Simulation summary

Crystal  Space group  System  Theory  Remark  Result  lab value
monoclinic La1 Lu1 Se3  C2/m  -  DFT (PBEsol)  -  hole effective mass (harmonic mean over directions) 0.324 mₑ  -
Ga3N2As  P3m1  -  DFT (PBEsol)  -  E_f -0.2 eV per atom  -
trigonal Au1 Cr1 Se2  P-3m1  -  RPBE  -  net magnetization 0.8 μB/atom  -
tetragonal Al2 As5 Ga2 In1  I-4m2  +1% biaxial strain parallel to (001)  PBE+D3(BJ)  -  volume 24 Å³ per atom  -
tetragonal PtO  -  fixed PdO cell  DFT (PBEsol)  -  theoretical band gap 0.0 eV  PtO (phase not stated): band gap = 1.3 eV (anodic passive film on the metal)
trigonal Ga1 In3 Se2 Te2  P3m1  -  B3LYP  -  theoretical direct band gap 1.004 eV  -
CdZn3  Pmm2  +1.6% uniaxial strain along [010]  MACE-MPA-0 (machine-learned potential)  -  volume 17 Å³ per atom  -
Y3ScRh4  Im-3m  -  PET-OMat-S (machine-learned potential)  -  minimum optical phonon frequency ω_min at the Γ point (imaginary modes negative) 75.20 cm⁻¹  -
rhombohedral As1 Br1 Zn2  R3m  -  DFT-LDA  -  minimum optical phonon frequency ω_min at the Γ point (imaginary modes negative) 44.66 cm⁻¹  -
cubic Ba2 O6 Ti1 Zr1  Fm-3m  -  rigid-ion Morse (force field)  -  relative energy vs. the P4/mmm polymorph -17.12 meV/atom  -
monoclinic Ge1 In1 O7 Sc1 Si1  C2  C2-type order, 100% pairs of dissimilar atoms  DFT (PBE)  -  electron effective mass m* 0.43 mₑ  -
orthorhombic Hf2 O6 Sn1 Sr1  Amm2  -  DFT-LDA  without LO-TO splitting  highest-frequency Γ mode without LO–TO splitting 801 cm⁻¹  -
orthorhombic Mo3 S4 Se4 Sn1  Pmm2  -0.75% biaxial strain parallel to (010)  DFT-LDA  -  electronic DOS in a window of about ±0.4 eV centered on the Fermi energy 0.239 states/eV per atom  -
alpha-Li2O  -  -  PBE+D3(BJ)  -  single-crystal elastic constant C44 68.39 GPa; Poisson's ratio (Voigt–Reuss–Hill average) 0.166; isotropic aggregate VP 9.586 km s⁻¹; polycrystalline shear wave velocity 6.066 km s⁻¹; elastic Debye temperature θD 1005 K  C44 = 59 GPa (300 K, inelastic neutron scattering)
hexagonal Co1 Cu5 Ni4  P-6m2  -1.5% biaxial strain parallel to (0001)  DFT (PBE)  doubtful  electronic DOS in a window of about ±0.2 eV centered on the Fermi energy 1.098 states/eV per atom; strain energy 6.196 meV/atom; mean in-plane stress σ∥ (positive = tensile) -6.106 GPa  -
rhombohedral La1 Lu1 O3  R-3c  -  DFT-LDA  -  volume 14 Å³ per atom  -
AgTe2Se  I4/mmm  -  r2SCAN meta-GGA  -  average vF 8.106 10⁵ m/s  -
trigonal Ge1 Si1  P-3m1  fixed SiSn cell  HSE06 hybrid DFT  -  theoretical band gap 0.0 eV  Si0.5Ge0.5 (alloy, amorphous): optical gap = 1.45 eV (film, hydrogenated a-Si,Ge:H, about 50 at.% Ge, glow discharge, Tauc plot)
tetragonal O5 Sn1 W1  I4mm  -  r2SCAN meta-GGA  -  density 4.871 g/cm3; mean NN distance 1.860 angstrom; lattice parameter along the a axis 5.297 angstrom; cell parameter along the c axis 9.295 angstrom; avg. NN distance at the Sn site (5 neighbors) 1.985 angstrom  -
tetragonal Cu1 Na1 Se1  P4/nmm  -  WC  doubtful: the gap is so narrow that the bands may be crossed or inverted  theoretical band gap 0.1 eV  -
orthorhombic As1 Ca1 I1 Mg1  Pmm2  -  DFT-LDA  doubtful  hole effective mass (harmonic mean over directions) 1.865 mₑ  -
orthorhombic Au2 K1 O4 Rb1  Amm2  -3% biaxial strain parallel to (001)  HSE06@PBE  -  theoretical direct band gap 3.807 eV  -
Sb2SeTe2  -  sheet  DFT (PBE)  doubtful  E_vac − E_VBM 5.4 eV  -
tetragonal Hf4 N5 Zr1  I4/mmm  -1% biaxial strain parallel to (001)  r2SCAN meta-GGA  -  lattice parameter along the a axis 3.166 angstrom; cell parameter along the c axis 22.79 angstrom; density 12.73 g/cm3; mean NN distance 2.239 angstrom; d_min(Hf–first shell) 2.239 angstrom; first-shell Hf bond distance (max.) 2.284 angstrom  -
Re2MoO9  P4/mmm  on the lattice of W2MoO9  r2SCAN meta-GGA  -  electronic DOS in a window of about ±0.4 eV centered on the Fermi energy 0.176 states/eV per atom  -
cubic O4 Si1 Sn1  F-43m  -  rigid-ion Morse (force field)  -  polycrystalline shear modulus in the Voigt-Reuss-Hill approximation 23.36 GPa; isotropic Young's modulus in the Voigt–Reuss–Hill (VRH) scheme 64.89 GPa; single-crystal elastic constant C11 113.3 GPa; single-crystal elastic constant C12 89.57 GPa; single-crystal elastic constant C44 36.68 GPa; Poisson's ratio (Voigt–Reuss–Hill average) 0.389  -
Fe3Si  Pm-3m  -  DFT (PBEsol)  -  volume 11 Å³ per atom  Fe3Si (Fm-3m): volume = 11.24 Å³/atom (diffraction)
tetragonal Hg2 Mn1 S3  I-4m2  -  HSE06 hybrid DFT  -  net magnetization 0.0 μB/atom  -
cubic Ag2 Cd1 Mg1  Fm-3m  -  DFT (PBE)  -  electronic DOS in a window of about ±0.2 eV centered on the Fermi energy 0.271 states/eV per atom; average vF 13.65 10⁵ m/s; polycrystalline shear modulus in the Voigt-Reuss-Hill approximation 20.84 GPa; isotropic Young's modulus in the Voigt–Reuss–Hill (VRH) scheme 56.93 GPa; single-crystal elastic constant C11 77.34 GPa; single-crystal elastic constant C12 67.60 GPa  -
tetragonal N2 Ta1 Ti1  P4/mmm  +2.4% equibiaxial strain in (001), other strain components zero  r2SCAN meta-GGA  -  theoretical band gap 0.0 eV  -
stishovite (SiO2)  -  -  WC  -  theoretical direct band gap 4.987 eV  optical gap = 8.75 eV (single crystal, 290 K, optical absorption threshold)
Se1 Zn1  -  +2% biaxial strain parallel to (001)  HSE06@PBE  -  theoretical band gap 2.2 eV  unstrained Se1 Zn1 (zincblende, F-43m): band gap = 2.7 eV (298 K)